Formula	Symmetry	System	Method	Remark	Result	expt.
zinc telluride	F4̄3m	-	RPBE	-	GH 22.00 GPa; Hill Young's modulus EH 56.66 GPa; c11 63.92 GPa; c12 34.79 GPa; c44 29.00 GPa; VRH Poisson's ratio 0.288	shear modulus = 23.5 GPa, Young's modulus = 64 GPa (zincblende, isotropic polycrystal average), C11 = 71.34 GPa (cubic, single crystal, 298 K, constant E), C12 = 40.7 GPa (300 K), C44 = 30.8 GPa (cubic), Poisson's ratio = 0.3 (isotropic average of measured elastic constants)
Cu₄Zn	I4/m	gold incorporated on the zinc sublattice, Au doping level: 25%	SCAN	-	N(E) within ~0.4 eV of EF 0.271 states/eV per atom	-
silver subfluoride	P3̄m1	(112̄0)-oriented surface, t_film = 7.2 Å	PBE+D4	-	N(E) within ~0.2 eV of EF 0.136 states/eV per atom	-
hcp Ni	P63/mmc	(0001) surface, 18.1 Å film	r2SCAN	-	N(E) within ~0.2 eV of EF 1.507 states/eV per atom; spin polarization around the Fermi energy -80.33 %; maximum atom-resolved spin moment 0.784 μB	-
Bi₄SeS₄Te	Cm	-	PBE+D3	-	hole effective mass (harmonic mean over directions) 0.288 m_0; alloy formation enthalpy from the C2/m parent compounds Bi₄Se₅Te and Bi₄S₅Te 3.563 meV atom⁻¹	-
InGa3O6	R3	-	PBEsol	-	highest Gamma-point phonon wavenumber of the calculated cell 650.1 cm^-1	-
TlTaS₃	Pnma	(010)-oriented surface, t_film = 5.3 Å	PBE	-	ionization energy 6.2 eV	-
NbMnB₂	Amm2	-	PET-OMat-S (machine-learned potential)	without LO-TO splitting	maximum zone-center phonon frequency (no LO-TO splitting) 782 cm^-1	-
orthorhombic GeS	Pnma	sheet, 3 layers	LDA	-	ionization energy 5.4 eV	GeS (orthorhombic (GeS-type, Pnma)): ionisation energy = 5.7 eV (photoemission)
K₄Ag₂SbBi	Amm2	-	PET-MAD-S 1.6 (machine-learned potential)	-	cell volume per atom 35 Å^3/atom	-
In₅As₂Sb₃	Cm	-	PBE	-	a 7.913 Å; b 4.572 Å; cell parameter along the c axis 18.84 Å	-
MgZn₃S₄	Pmn2₁	(100)-oriented surface, t_film = 9.6 Å	PBEsol	-	mean nearest-neighbour (NN) spacing 2.296 Å; z_max − z_min of the slab's atomic positions 8.195 Å; shortest interatomic contact 2.233 Å	-
cubic thallium iodide	-	(110)-oriented surface, t_film = 14.9 Å	LDA	-	conduction band minimum below the vacuum level 4.1 eV	TlI (Cmcm): electron affinity = 3 eV (p-type)
Ti₃Mo₃Co₇	R3m	-	MACE-MPA-0 (machine-learned potential)	-	GH 61.60 GPa; Hill Young's modulus EH 165.7 GPa; c11 279.9 GPa; c12 150.5 GPa; c13 123.9 GPa; c33 255.8 GPa	-
W₂Se₃Te	Pmn2₁	-	r2SCAN	-	hole effective mass (harmonic mean over directions) 0.948 m_0	-
Cd₃SSeTe	P3m1	(112̄0)-oriented surface, t_film = 6.5 Å	HSE06	-	conduction band minimum below the vacuum level 3.6 eV	-
LaMnSi₂	Cmcm	(001)-oriented surface, t_film = 4.0 Å	PBE	-	magnetic moment 0.9 Bohr magnetons per atom	-
WVS₄	P6̄m2	indium incorporated on the vanadium sublattice, 1 of 4 replaced	PBE+D3(BJ)	-	a 3.192 Å; cell parameter along the c axis 11.96 Å; average distance from the dopant site to its 6 nearest neighbors 2.546 Å; relative change in volume per atom 3.880 %	-
Ti₄AlC₂Sb	P6̄m2	gallium incorporated on the aluminum sublattice, 1 of 4 replaced	PET-OMat-S (machine-learned potential)	-	ΔE_sub -0.2 eV	-
LaRuSi₃	I4mm	-	PBE	-	N(E) within ~0.2 eV of EF 0.380 states/eV per atom	-
Sn2Ge3Si3	P1	Sb substituting for Ge (site 2 of 6), 1 in 12	PBEsol	-	N(E) within ~0.4 eV of EF 0.130 states/eV per atom	-
GaAl₂N₃	Cmc2₁	neutral aluminum-on-gallium antisite defect, 48 atoms per supercell, pure elements as reference	r2SCAN	-	formation energy -2.0 eV	-
MoPBr	R3m	freestanding sheet, 2-layer	PBE	doubtful	WF 3.4 eV	-
CuAu-ordered InGaP₂	P4̄m2	-	PBE	-	cell volume per atom 24 Å^3/atom	-
LiSn	P2/m	(110)-oriented surface, t_film = 10.8 Å	LDA	-	WF 4.0 eV	-
CdSnO3	R32	neutral Sn vacancy, 30-atom cell	PBEsol	-	total spin moment ms of the cell 4 μB; maximum atom-resolved spin moment 0.323 μB	-
ZnCdSn₂O₆	R3	-	MACE-MPA-0 (machine-learned potential)	-	formation energy from the elements -1.6 eV per atom	-
tin dioxide	P6₄22	-	r2SCAN	-	formation energy from the elements -1.4 eV per atom	SnO2 (tetragonal, P42/mnm): formation enthalpy = -581 kJ/mol (293 K)
ZrNCl	R-3m	S substituting for Cl, 1 in 8	r2SCAN+D3(BJ)	-	a 3.603 Å; cell parameter along the c axis 27.51 Å; average distance from the dopant site to its 6 nearest neighbors 2.849 Å; relative change in volume per atom -0.240 %	-
platinum digermanide	Pnnm	neutral platinum-on-germanium antisite defect, 24-atom cell, Pt-rich growth conditions	PET-OMAD-S (machine-learned potential)	-	formation energy 0.4 eV	-
Ta₂Mo₂S₅Te₃	Cm	-	PBE+D3(BJ)	-	a 26.35 Å; b 3.265 Å; cell parameter along the c axis 5.801 Å	-
Si₄GeC₃	P4̄3m	boron incorporated on the germanium sublattice, 1 of 4 replaced	PET-OMAD-S (machine-learned potential)	-	ΔE_sub -2.1 eV	-